First-principles data

compound & symmetry & functional & result & expt. \\
\hline
CoAuSn & I4/mmm & GGA-PBEsol & elastic tensor component C33 245.9 GPa; elastic tensor component C44 12.09 GPa; ν (Hill average) 0.395 & - \\
Au2BaCaMg & I-4m2 & PET-OMAD-S (machine-learned potential) & E_form -0.58 eV atom⁻¹ & - \\
double perovskite Ba2O6ScTa & Fm-3m & DD-r2SCANH & theoretical band gap 5.54 eV & band gap 4.66 eV (powder, diffuse reflectance) \\
FeMgNNi2 & P4/mmm & LDA (VWN) & net magnetization 0.29 μB per atom & - \\